Computed values

## Be2CaGe2 [P4/nmm]
PET-MAD-S 1.6 (machine-learned potential) results
volume per atom: 15.8 Å³/atom
experiment: volume = 16.03 Å³/atom (diffraction)

## stishovite (silicon dioxide) [P42/mnm]
DFT-LDA results
polycrystalline shear modulus in the Voigt-Reuss-Hill approximation: 219.8 GPa
VRH Young's modulus: 534.3 GPa
elastic constant C11: 450.6 GPa
elastic constant C12: 226.2 GPa
elastic constant C13: 192.3 GPa
experiment: shear modulus = 220 GPa (stishovite, 298 K, Voigt-Reuss-Hill average), Young's modulus = 536.2 GPa (single crystal, Hill average of measured single-crystal constants), C11 = 453 GPa (stishovite (rutile structure), 298 K), C12 = 211 GPa (stishovite (rutile structure), 298 K), C13 = 203 GPa (stishovite (rutile structure), 298 K)

## chromium niobate [Cmmm], on the lattice of TiNbO4
GGA-PBE results
net magnetization: 0.50 μB/atom

## Ge3Si3N8 [Cc]
GGA-PBE results
volume per atom: 11.7 Å³/atom

## PrAuPb [P63/mmc]
GGA-PBE results
E_f: -0.62 eV per atom

## MnAlLiO4 [Pnma]
PBE+U results
volume per atom: 9.6 Å³/atom

## Al3PAs2 [Imm2]
GFN1-xTB (tight binding) results
volume per atom: 21.5 Å³/atom

## Mn3Ni3SbP2 [P-6]
GGA-PBE results
mass density: 7.598 g/cm3
average nearest-neighbor distance: 2.352 angstrom
unit-cell parameter a: 6.124 angstrom
c: 3.530 angstrom
mean distance between the antimony site and the 3 closest atoms: 2.433 angstrom